{"formula": "cubic LiScC", "sg": "F-43m, #216", "case": "+2% uniaxial strain along [111], other dimensions held", "xc": "PBE0", "theoretical E_gap [eV]": 2.34}
{"formula": "tetragonal BeO (beryllia)", "sg": "I4/m, #87", "xc": "r²SCAN0", "theoretical E_gap [eV]": 9.41, "experiment": "BeO (adamantine): band gap 10.5 eV (300 K)"}
{"formula": "hexagonal Ti6InSn", "sg": "P-6m2, #187", "xc": "r²SCAN", "theoretical E_gap [eV]": 0.00}
{"formula": "orthorhombic TiGe", "sg": "Pnma, #62", "case": "on the lattice of TiSi", "xc": "PBEsol", "theoretical E_gap [eV]": 0.00}
{"formula": "tetragonal LaPt2Si2", "sg": "I4/mmm, #139", "xc": "HSE06", "theoretical E_gap [eV]": 0.00, "experiment": "LaPt2Si2 (P4/nmm): band gap 0 eV (a metal, no gap)"}
{"formula": "CdGa4P4Se", "sg": "R3m", "case": "+5.4% shear strain between [1-100] and [11-20]", "xc": "PBEsol", "theoretical E_gap [eV]": 0.96}
{"formula": "orthorhombic ordered Cd0.5Hg0.5O", "sg": "Pmmn, #59", "xc": "HSE06+D3(BJ)", "theoretical E_gap [eV]": 0.00}
{"formula": "monoclinic SbAsTeSe2", "sg": "Cm, #8", "xc": "r²SCAN+rVV10", "theoretical E_gap [eV]": 0.51}
{"formula": "orthorhombic Rb2Li4PSb", "sg": "Pmm2, #25", "xc": "HISS+SOC", "theoretical E_gap [eV]": 1.39}
{"formula": "cubic WMoNiAl", "sg": "F-43m, #216", "case": "on the lattice of TaMoNiAl", "xc": "r²SCAN", "theoretical E_gap [eV]": 0.00}
{"formula": "HfTiNiSi3", "sg": "Amm2", "xc": "vdW-DF3-opt2", "theoretical E_gap [eV]": 0.00}
{"formula": "tetragonal PdPtNi2", "sg": "P4/mmm, #123", "xc": "PBEsol+DMFT", "theoretical E_gap [eV]": 0.00}
{"formula": "Pb6SSe5", "sg": "C2/m", "case": "+1% biaxial strain in the (100) plane", "xc": "HISS", "theoretical E_gap [eV]": 0.80}
{"formula": "rhombohedral ordered ZnS0.75Te0.25", "sg": "R3m, #160", "xc": "r²SCAN", "theoretical E_gap [eV]": 0.71}
{"formula": "monoclinic ScInAl2N4", "sg": "P2/m, #10", "case": "at 6 GPa", "xc": "HSE06", "theoretical E_gap [eV]": 3.07}
{"formula": "tetragonal ScTa2Fe3", "sg": "P4/mmm, #123", "xc": "r²SCAN", "theoretical E_gap [eV]": 0.00}
{"formula": "orthorhombic TiGeO4", "sg": "Pmc21, #26", "xc": "evGW0@PBEsol", "theoretical E_gap [eV]": 5.85}
{"formula": "tetragonal CsZnTlF4", "sg": "I4mm, #107", "xc": "DD-r²SCANH+SOC", "theoretical E_gap [eV]": 7.11}
{"formula": "trigonal V2W", "sg": "P-3m1, #164", "xc": "HISS", "theoretical E_gap [eV]": 0.00}
{"formula": "hexagonal CaMoB4", "sg": "P6/mmm, #191", "xc": "HSE06", "theoretical E_gap [eV]": 0.00}
{"formula": "rhombohedral Al5As2Bi3", "sg": "R3m, #160", "case": "on the lattice of Al5As2Sb3", "xc": "SG4", "theoretical E_gap [eV]": 0.00}
{"formula": "half-Heusler HfPtGe", "case": "+3.6% uniaxial strain along [001]", "xc": "LDA (VWN)", "remark": "doubtful: the result may owe much to the strain of another method's geometry", "theoretical E_gap [eV]": 0.85}
{"formula": "orthorhombic YPt2Pd", "sg": "Cmmm, #65", "xc": "LDA", "theoretical E_gap [eV]": 0.00}
{"formula": "tetragonal Sr2BiH2", "sg": "I4/mmm, #139", "xc": "HSE06", "theoretical E_gap [eV]": 0.00}